Simulation summary

Within SevenNet-l3i5 (machine-learned potential), Sn₂Si₃Ge₃ [P2₁, #4] (superlattice with 2/2 periodicity) is found to have a heat of formation of 0.07 eV atom⁻¹. Within LDA (VWN), TiZrGe [Cmcm, #63] is found to have a density of states N(E) averaged over approximately E_F ± 0.4 eV of 1.157 states/eV per atom. An isolated sheet of CoI₂ (cobalt(II) iodide) (two monolayers in the same orientation, iodine above iodine) was studied in rev-vdW-DF2, where its work function Φ equals 4.79 eV. Within PET-OMat-S (machine-learned potential), YAuGe [P6₃mc, #186] is found to have a V/N of 21.2 Å³ per atom. When it is measured, the volume is 20.52 Å³/atom (diffraction). TiWSeS [P3m1, #156] was studied in DFT (PBEsol), where its V/N equals 15.1 Å³ per atom. Cd4TeSSe2 [P3m1] (3 + 3 superlattice) was studied in r2SCAN meta-GGA, where its theoretical density equals 5.396 g/cm3, its mean distance to the closest neighbouring atom equals 2.641 Å, its a equals 4.371 Å, its unit-cell parameter c equals 42.81 Å, its average distance between S and its 4 nearest neighbours equals 2.600 Å and its average distance between Te and its 4 nearest neighbours equals 2.788 Å. FeB [Pnma] was studied in DFT (PBEsol), where its a equals 5.318 Å, its lattice parameter b equals 2.939 Å, its unit-cell parameter c equals 3.958 Å, its theoretical density equals 7.156 g/cm3, its mean distance to the closest neighbouring atom equals 1.955 Å and its average distance between Fe and its 7 nearest neighbours equals 2.120 Å. When FeB (Pnma) is measured, a = 5.51, b = 2.95, c = 4.06 Å (powder, room-temperature XRD, on the paper's own axes) and the density is 6.706 g/cm³ (X-ray). MnFeC₂O₆ [R32, #155] (superlattice with 2/2 periodicity) was studied in DFT (PBEsol) (remark: not the ground state), where its modulus of rigidity (Hill average) equals 40.70 GPa, its aggregate Young's modulus Y (VRH) equals 109.5 GPa, its maximum atom-resolved spin moment equals 4.153 μ_B, its ν_H equals 0.345, its longitudinal wave velocity of the polycrystalline aggregate equals 6.612 km/s and its polycrystalline transverse sound velocity equals 3.217 km/s. Within r2SCAN meta-GGA, an isolated sheet of HfSeTe (remark: doubtful) is found to have a work function Φ of 4.77 eV. An isolated sheet of InGaS₂ was studied in HSE06@PBE, where its computed minimum vertical band gap equals 2.942 eV. Within DFT-LDA, HfTiNb₂C₂N₂ [P3m1, #156] (superlattice with 1/1 periodicity) is found to have a computed bandgap of 0.00 eV. Nb₃Au [Pm3̄n, #223] was studied in DFT (PBE), where its density of states N(E) averaged over approximately E_F ± 0.4 eV equals 1.196 states/eV per atom.